Calculated properties

Task: estimate the optB88-vdW result for ZnSe (R3m).
Answer: Debye temperature (elastic) 261.2 K
In experiments on ZnSe (F-43m), the Debye temperature is 273 K (from elastic constants, from measured elastic constants).

Q: What does PBEsol give for KS$_{3}$ (C2)?
A: The harmonic average of the effective mass of holes over crystal directions is 1.677 m₀.

Task: estimate the SevenNet-0 (machine-learned potential) result for RuCrAs$_{2}$ (Pmc2$_{1}$).
Answer: formation enthalpy -0.27 eV atom⁻¹

Task: estimate the LDA result for tetrataenite (FeNi) (uniaxially strained by +2.4% along [001]).
Answer: electronic density of states near the Fermi level (within about 0.2 eV) 0.701 states/eV per atom, mean Fermi velocity ⟨v$_{F}$⟩ 4.152 10⁵ m/s, DOS spin polarization near E$_{F}$ -20.13 % and max. atomic spin moment m$_{s}$ 2.407 μB
In the lab, unstrained Fe0.5Ni0.5 (alloy, Fm-3m) shows an ordered moment of 2.54 μB (single crystal, for Fe, 300 K, disordered, neutron scattering).

Q: What does r2SCAN give for Zr$_{2}$N$_{2}$O (C2/m) (under biaxial strain of +1% in the (100) plane)?
A: The a is 13.53 angstrom, the lattice parameter b is 3.331 angstrom, the unit-cell edge length c is 8.320 angstrom, the mass density is 6.118 g cm⁻³, the nearest-neighbor distance averaged over all atoms is 2.147 angstrom and the shortest O nearest-neighbour distance is 2.210 angstrom.

Q: What does PET-OMat-S (machine-learned potential) give for Co$_{2}$Pd$_{3}$Pt$_{4}$ (C2/m)?
A: The G$_{H}$ is 71.84 GPa, the Hill-averaged Young's modulus is 191.4 GPa, the Poisson's ratio (Hill) is 0.332, the polycrystalline longitudinal elastic wave velocity v$_{l}$ is 4.311 km s⁻¹, the v$_{t}$ (polycrystal) is 2.161 km s⁻¹ and the Debye temperature (elastic) is 295.2 K.

Q: What does LDA give for CoCu$_{3}$ (P4/nmm) (remark: doubtful)?
A: The max. atomic spin moment m$_{s}$ is 1.392 μB.

Task: estimate the SevenNet-0+D3(BJ) (machine-learned potential) result for beta-GaSe (uniaxially strained by +0.5% along [0001]).
Answer: elastic strain energy 0.078 meV per atom and applied uniaxial stress (σ > 0 for tension) 0.199 GPa

Q: What does r2SCAN give for KAgHgS2 (C2/m) (+1.5% biaxial strain in the (010) plane)?
A: The theoretical lowest direct bandgap is 0.643 eV.

Q: What does M06-SX give for CaBaP$_{2}$Te$_{3}$Se$_{3}$ (P1)?
A: The theoretical bandgap is 2.32 eV.

Task: estimate the PBEsol result for NaSrSbCl6 (P312).
Answer: Debye temperature (elastic) 165.9 K

Task: estimate the PBEsol+SOC result for Co2Pt5Ni3 (C2/m).
Answer: electronic density of states near the Fermi level (within about 0.2 eV) 1.308 states/eV per atom, max. atomic spin moment m$_{s}$ 1.871 μB and magnitude of the largest atomic orbital magnetic moment 0.098 μB